Simulation summary

CaC2-I (I4/mmm) | MACE-MPA-0 (machine-learned potential) | formation energy: -0.08 eV per atom; vs expt.: formation enthalpy -62.7 kJ/mol (298 K)
alpha-tin (#227), under 6 GPa pressure | DFT (r2SCAN) | computed band gap: 0.18 eV; vs expt.: Sn (α (gray tin), Fd-3m) at ambient pressure: band gap 0.0 eV (zero-gap)
Ga₂AlP₂N (#119) | DFT (PBEsol) | computed smallest direct gap: 0.617 eV
antifluorite sodium selenide (#225) | PET-OMAD-S (machine-learned potential) | shear modulus (Hill average): 13.86 GPa | Young's modulus (Hill average): 34.69 GPa | elastic constant C11: 42.26 GPa | elastic constant C12: 13.82 GPa | elastic constant C44: 13.62 GPa | highest zone-centre vibration of the computed cell: 217.9 cm⁻¹
ω-titanium | PET-OMat-S (machine-learned potential) | lowest optical phonon at the zone centre (negative if imaginary): 102.0 cm⁻¹
ordered NbZr₀.₅Ti₀.₅N₂ (#99) | r2SCAN+SOC (remark: doubtful: it includes the strain energy of another functional's geometry) | formation energy: -1.51 eV per atom
lithium azide (#166) | SevenNet-l3i5+D3(BJ) (machine-learned potential) | lowest optical phonon at the zone centre (negative if imaginary): 130.3 cm⁻¹
L1₁-ordered PtCu | DFT (PBEsol) (remark: without LO-TO splitting) | highest zone-center phonon: 244 cm⁻¹
α-germanium telluride | B3PW91 | computed band gap: 1.11 eV; vs expt.: optical gap 0.5 eV
magnesium silicide (#225), uniaxial [111] strain of +1.6% | DFT (PBE) | computed smallest direct gap: 1.819 eV; vs expt.: unstrained Mg2Si (fluorite, Fm-3m): smallest direct gap 2.1 eV (Γ15 to Γ1 transition, from optical spectra)
rock-salt CaS (Fm-3m), at 1 GPa | DFT (PBEsol) | computed smallest direct gap: 2.972 eV; vs expt.: CaS (NaCl structure, Fm-3m) at ambient pressure: smallest direct gap 5.34 eV (2 K, at X)
In3BN4 (P-43m) | PET-OMAD-S (machine-learned potential) | shear modulus (Hill average): 85.60 GPa | Young's modulus (Hill average): 220.0 GPa | highest zone-centre vibration of the computed cell: 685.0 cm⁻¹ | energy of mixing from BN and InN in the F-43m structure: 280.7 meV/atom | Poisson's ratio (Hill average): 0.285 | longitudinal speed of sound in a polycrystal: 6.432 km/s
Sn2GeSi (P-4m2), +3% uniaxial strain along [001] | DFT (PBEsol) | shear modulus (Hill average): 31.78 GPa | Young's modulus (Hill average): 79.55 GPa | elastic constant C11: 101.8 GPa | elastic constant C12: 23.88 GPa | elastic constant C13: 35.14 GPa | elastic constant C33: 88.23 GPa
lanthanum scandate (#187), under 3 GPa pressure | DFT (PBEsol) | computed smallest direct gap: 1.926 eV; vs expt.: LaScO3 (Pnma) at ambient pressure: band gap 6.0 eV (onset of optical conductivity)
zinc-blende CdSe (F-43m), -0.8% uniaxial strain along [001] | PW91 | hole mass (harmonic mean over directions): 0.138 m_e | energy relative to the unstrained cell: 0.182 meV/atom | uniaxial stress, positive in tension: -0.189 GPa; vs expt.: unstrained CdSe (P63mc): hole mass 0.6 m_e (density-of-states)
L12 ScGa3 (Pm-3m), -2.25% biaxial strain in the (111) plane | DFT (PBEsol) | volume: 16.2 Å³ per atom; vs expt.: unstrained ScGa3 (Pm-3m): volume 17.17 Å³/atom (diffraction)